Computed values

CaAg2GaS4 (space group I-42m), on the lattice of SrAg2GaS4 by HISS → calculated bandgap 0.00 eV
CsMgCuSe2 (space group Cmme) by LDA → calculated bandgap 1.94 eV
cubic BeLiP (space group F-43m) by PBEsol → static ε_r 11.5
SiGeO4 (space group P2221), 2 + 2 superlattice by r²SCAN → average distance from Ge to its 4 nearest neighbors 1.738 Å
rhombohedral CdMgSrAs2O8 (space group R3) by r²SCAN → density ρ 5.084 g/cc, average nearest-neighbor distance ⟨d_NN⟩ 1.845 Å, cell length a 5.163 Å, cell length c 21.32 Å, average distance from Mg to its 6 nearest neighbors 2.110 Å, average distance from Cd to its 6 nearest neighbors 2.288 Å
tetragonal Ni2PdIrSi2 (space group P4mm) by r²SCAN → minimum optical phonon frequency ω_min at the Γ point (imaginary modes negative) 115.1 cm^-1
triclinic LiYNa2I5Br (space group P1) by PET-OMat-S (machine-learned potential) → minimum optical phonon frequency ω_min at the Γ point (imaginary modes negative) 37.35 cm^-1
orthorhombic FeB (space group Cmcm), +2.4% (001) biaxial strain, out-of-plane dimension fixed by r2SCAN+rVV10 → DOS within ~0.2 eV of E_F 0.480 states/eV per atom, average Fermi velocity 3.658 10⁵ m/s, spin polarisation near the Fermi level -48.53 %, max. atomic spin moment m_s 2.149 μB, energy relative to the unstrained structure 16.91 meV atom⁻¹, avg. in-plane stress (+ = tension) 13.11 GPa [measured: unstrained FeB (Pnma): ordered moment 1.1 μB (for Fe, 4 K, magnetisation)]